DFT results

At the DFT (PBEsol) level, Zr3CN2 in P-3m1, trigonal shows an a-axis length of 3.254 Å and a unit cell dimension c of 7.943 Å. At the DFT (PBEsol) level, Cd substituting for Pb in Ga4PbSi in R3m (1 in 4) shows an a-axis length of 3.840 Å, a unit cell dimension c of 28.77 Å, an average bond length at the dopant site (7 nearest neighbors) of 2.949 Å and a volume change per atom of -1.664 %. At the DFT (PBE) level, Zr2SiGe in P21/m shows an a-axis length of 5.364 Å, a b-axis length of 3.858 Å, a unit cell dimension c of 7.080 Å, a mass density of 6.418 g cm⁻³, a mean nearest-neighbour distance of 2.656 Å and a lattice parameter β (conventional cell) of 90.24 °. According to r2SCAN meta-GGA, B incorporated on the C sublattice (B_C) (next to 3 Si and 1 Ti) in TiSiC2 in P3m1, trigonal (6.25% B doping) has an a-axis length of 3.219 Å, a unit cell dimension c of 10.56 Å, an average bond length at the dopant site (4 nearest neighbors) of 2.030 Å and a volume change per atom of 1.261 %. At the DFT (PBEsol) level, Y incorporated on the Gd sublattice (Y_Gd) in GdBi2O4I in P4/mmm, tetragonal (1 in every 4 substituted) shows an a-axis length of 3.912 Å, a unit cell dimension c of 9.501 Å, an average bond length at the dopant site (8 nearest neighbors) of 2.377 Å and a volume change per atom of -0.361 %. At the DFT-LDA level, Cl substituting for O (site 3 of 6) in Pb3ZrTi2O9 in Pmm2 (1 in 18) shows an a-axis length of 3.902 Å, a b-axis length of 11.63 Å, a unit cell dimension c of 4.609 Å, a mean nearest-neighbor distance dNN of the dopant site of 2.497 Å and a volume change per atom of 8.259 %. According to DFT (PBEsol), InI in Cmcm, orthorhombic has an a-axis length of 4.740 Å, a b-axis length of 12.43 Å, a unit cell dimension c of 4.670 Å, a mass density of 5.837 g cm⁻³, a mean nearest-neighbour distance of 3.200 Å and a smallest interatomic separation of 3.200 Å. Experimentally, InI (Cmcm) has a = 4.763, b = 12.781, c = 4.909 Å (diffraction, on the paper's own axes) and a density of 5.32 g/cm³ (orthorhombic, 298 K). According to DFT (PBE), α-RbAlF4 in P4/mbm, tetragonal has an a-axis length of 5.229 Å, a unit cell dimension c of 6.421 Å, a mass density of 3.565 g cm⁻³, a mean nearest-neighbour distance of 2.015 Å and a smallest interatomic separation of 1.792 Å. Experiment gives it a = 5.125, c = 6.283 Å (TlAlF4-related). At the DFT (PBE) level, Cl incorporated on the N sublattice (Cl_N) in Ti4C3N in R-3m, rhombohedral (1 in every 4 substituted) shows an a-axis length of 3.091 Å, a unit cell dimension c of 30.17 Å, an average bond length at the dopant site (6 nearest neighbors) of 2.383 Å and a volume change per atom of 3.768 %. According to DFT (PBEsol), Sc2InAlO6 in R3 has an a-axis length of 5.229 Å and a unit cell dimension c of 13.97 Å. According to r2SCAN meta-GGA, Sb incorporated on the Te sublattice (Sb_Te) in Hg2STe in R3m, rhombohedral (1 in every 7 substituted) has an a-axis length of 4.403 Å, a unit cell dimension c of 21.89 Å, an average bond length at the dopant site (4 nearest neighbors) of 2.708 Å and a volume change per atom of -0.423 %. According to DFT-LDA, Ga incorporated on the Si sublattice (Ga_Si) in GeSiO4 in Pc, monoclinic (1 in every 4 substituted) has an a-axis length of 5.014 Å, a b-axis length of 5.113 Å, a unit cell dimension c of 8.557 Å, an average bond length at the dopant site (4 nearest neighbors) of 1.814 Å and a volume change per atom of 2.371 %. At the DFT (PBEsol) level, Ir3Co5 in Fmm2, orthorhombic (-3.6% in-plane biaxial strain, (100)-oriented (hexagonal parent {11-20})) shows an a-axis length of 5.365 Å, a b-axis length of 7.999 Å and a unit cell dimension c of 8.534 Å. At the DFT (PBEsol) level, Sr2NI in R-3m, rhombohedral shows an a-axis length of 3.964 Å and a unit cell dimension c of 23.07 Å. In experiments on it, a = 4.005, c = 23.055 Å (150 K, diffraction). According to DFT-LDA, Sn substituting for In in LiInOTe in Pmm2 (1 in 8) has an a-axis length of 3.742 Å, a b-axis length of 4.041 Å, a unit cell dimension c of 5.320 Å, an average bond length at the dopant site (2 nearest neighbors) of 2.246 Å and a volume change per atom of 0.435 %. At the DFT (PBE) level, Ba2TiSnO6 in P4/mmm, tetragonal shows an a-axis length of 4.106 Å, a unit cell dimension c of 8.171 Å, a mass density of 6.476 g cm⁻³, a mean nearest-neighbour distance of 2.185 Å and an average distance d_avg from Ti to the 6 nearest atoms of 2.023 Å.